Computed values

[PBE+D4] wurtzite AlN (P63mc), +1.2% biaxial strain in the (0001) plane: volume = 10.6 Å³ per atom; vs lab value: unstrained AlN (P63mc): volume = 10.43 Å³/atom (diffraction)
[optB88-vdW] Hf4S2Se3Te3 (P3m1), cell parameters taken from Ti4S2Se3Te3: density of states within about 0.4 eV of the Fermi level = 0.486 states/eV per atom
[PET-OMat-S (machine-learned potential)] Mg3SSeTe (Imm2) (remark: without LO-TO splitting): highest zone-center phonon = 322 cm⁻¹
[DFT (PBEsol)] Fe3NiB2 (Fmm2), strained +2.4% in shear between [100] and [010]: magnetic moment = 0.97 μB per atom
[PET-OMAD-S (machine-learned potential)] IrO2 (P42/mnm), -1.5% biaxial strain in the (001) plane: volume = 10.3 Å³ per atom; vs lab value: unstrained IrO2 (P42/mnm): volume = 10.68 Å³/atom (diffraction)
[optB88-vdW] W2Mo2S5Se3, 2D form (remark: doubtful): ionization energy = 5.38 eV
[r2SCAN meta-GGA] WSnS4 (Imma), -1% isotropic strain within the (001) plane: density of states within about 0.4 eV of the Fermi level = 0.366 states/eV per atom
[DFT (PBEsol)] TlAgSe (P4/mmm), under an applied pressure of 15 GPa: density of states within about 0.2 eV of the Fermi level = 0.388 states/eV per atom
[SevenNet-l3i5 (machine-learned potential)] Ti2NbCP2 (P3m1): volume = 13.8 Å³ per atom
[DFT (PBE)] Al4P2AsSb (Cm): density = 3.217 g/cm³, mean distance to the nearest neighbour = 2.436 Å, lattice constant a = 13.48 Å, lattice constant b = 4.058 Å, lattice constant c = 7.027 Å, β of the conventional cell = 100.0 °
[DFT (PBEsol)] CoCuIn2 (P4/mmm) (remark: not the ground state): density = 9.451 g/cm³, mean distance to the nearest neighbour = 2.699 Å, lattice constant a = 3.112 Å, lattice constant c = 6.388 Å, mean distance from the In site to its 14 nearest neighbours = 2.899 Å
[MACE-MPA-0 (machine-learned potential)] Ge2Sb2Se2Te3 (Cm), -1.2% isotropic strain within the (001) plane: energy relative to the unstrained cell = 1.711 meV/atom, mean in-plane stress, positive in tension = -0.782 GPa
[DFT (PBEsol)] HfSnO4 (Pmn21), at 2 GPa: volume = 12.4 Å³ per atom
[MACE-MPA-0 (machine-learned potential)] AgCuAl4 (P4/mmm): lowest optical phonon at the zone centre (negative if imaginary) = 74.21 cm⁻¹
[DFT (PBEsol)] Pb2ScNbO6 (Amm2), [100] axis strained uniaxially by +0.5%: volume = 13.7 Å³ per atom
[DFT (PBE)] PdTe2 (P-3m1), under an applied pressure of 6 GPa: change in volume = -8.123 %
[DFT (PBEsol)] Al4As3Bi (P3m1): formation energy = -0.24 eV per atom
[DFT (PBE)] CoAl (P213): lowest optical phonon at the zone centre (negative if imaginary) = 138.2 cm⁻¹
[CHGNet 0.3.0+D3(BJ) (machine-learned potential)] Sb2S3 (Pnma), +1.5% uniaxial strain along [010] (remark: without LO-TO splitting): highest zone-center phonon = 241 cm⁻¹
[AM05] Ta3RuC2 (P63/mmc): formation energy = -0.49 eV per atom
[PBE+D3(BJ)] HgZnSiSe2S2 (P-4), +3% isotropic strain within the (110) plane: calculated smallest direct gap = 1.216 eV
[PET-OMat-S (machine-learned potential)] Na3SbTe4 (Pm-3m), on the lattice of Ag3SbTe4: elastic constant C11 = 129.7 GPa, elastic constant C12 = 12.64 GPa, elastic constant C44 = -14.62 GPa
[DFT (PBEsol)] SiGe (Cm): volume = 21.4 Å³ per atom
[HSE03] TiZr2S6, 2D form, -2.4% in-plane uniaxial strain perpendicular to the shortest lattice vector: electron affinity = 5.40 eV
[DFT (PBEsol)] Sc2Ga3AlN6 (P3m1): hole mass (harmonic mean over directions) = 0.685 m_e
[PBEsol0] GaYBN3 (P3m1): calculated smallest direct gap = 3.391 eV
[r2SCAN meta-GGA] YInAl2N4 (P4/mmm): electron effective mass = 0.19 electron masses
[DFT (PBEsol)] TaSiC2 (P63mc), +2.25% isotropic strain within the (0001) plane: lattice constant a = 3.262 Å, lattice constant c = 10.91 Å, density = 7.698 g/cm³, mean distance to the nearest neighbour = 1.972 Å, shortest distance from Ta to its first shell of neighbours = 2.057 Å, longest distance from Ta to its first shell of neighbours = 2.139 Å
[DFT-LDA] HfWSi2O8 (C2/m): density of states within about 0.4 eV of the Fermi level = 0.234 states/eV per atom
[WC] CsLiClBr (R3m), under an applied pressure of 1.5 GPa: volume = 27.2 Å³ per atom
[DFT-LDA] InCuS (Cmme): volume = 24.9 Å³ per atom
[r2SCAN meta-GGA] Nb3C2 (P63/mmc), cell parameters taken from Zr3C2: mean distance to the nearest neighbour = 2.230 Å, mean distance from the Nb site to its first shell of neighbours = 2.288 Å